Highest zone-center phonon (calculated without LO-TO splitting): theory against experiment

epsilon-GaSe. Calculations give 310 cm⁻¹ with r2SCAN+rVV10, 299.7 cm⁻¹ with PET-OMat-S+D3(BJ) (machine-learned potential) and 202.2 cm⁻¹ with CHGNet 0.3.0+D3(BJ) (machine-learned potential). Experiment gives 307.1 cm⁻¹ (epsilon (2H) layered polytype, 294 K, Raman scattering), 308 cm⁻¹ (ε, 298 K, A1' mode, Raman), 308.6 cm⁻¹ (ε, 298 K, A1' mode, Raman) and 307.8 cm⁻¹ (ε, single crystal, 298 K, A1', highest Raman-active mode, Raman scattering).

rock-salt CdO. Calculations give 269 cm⁻¹ with DFT-LDA, 248.7 cm⁻¹ with HSE06 hybrid DFT and 250 cm⁻¹ with PBE0. Measurements give 262 cm⁻¹ (rocksalt, infrared measurements).

tetragonal PbTiO3 (P4mm). Calculations give 800 cm⁻¹ with HSE06 hybrid DFT, 653.4 cm⁻¹ with GGA-PBEsol and 749.5 cm⁻¹ with GGA-PBE. Measurements give 794 cm⁻¹ (tetragonal, single crystal, A1(LO3) mode, Raman) and 626.8 cm⁻¹ (tetragonal perovskite, ceramic, 300 K, unpolarised Raman).

NaAuC2 (P4/mmm). Calculations give 2002 cm⁻¹ with GGA-PBEsol. Experiment gives 1997 cm⁻¹ (powder, Raman).

Sn3(PO4)F3 (R3). Calculations give 1046 cm⁻¹ with r2SCAN meta-GGA and 1025 cm⁻¹ with GGA-PBEsol. Experiment gives 1058 cm⁻¹ (powder, FTIR absorption in KBr).

zircon-type YbVO4. Calculations give 891 cm⁻¹ with GGA-PBEsol, 888 cm⁻¹ with AM05 and 866 cm⁻¹ with GGA-PBE. Experiment gives 901 cm⁻¹ (Raman) and 898 cm⁻¹ (Raman).

ZnIn2Te4 (I-4). Calculations give 177 cm⁻¹ with r2SCAN meta-GGA, 182 cm⁻¹ with GGA-PBEsol and 192.1 cm⁻¹ with DFT-LDA. Measurements give 171 cm⁻¹ (far-infrared reflectivity).

MoS2 (P63/mmc). Calculations give 475 cm⁻¹ with DFT-LDA. Experiment gives 470 cm⁻¹ (300 K, infrared reflectivity).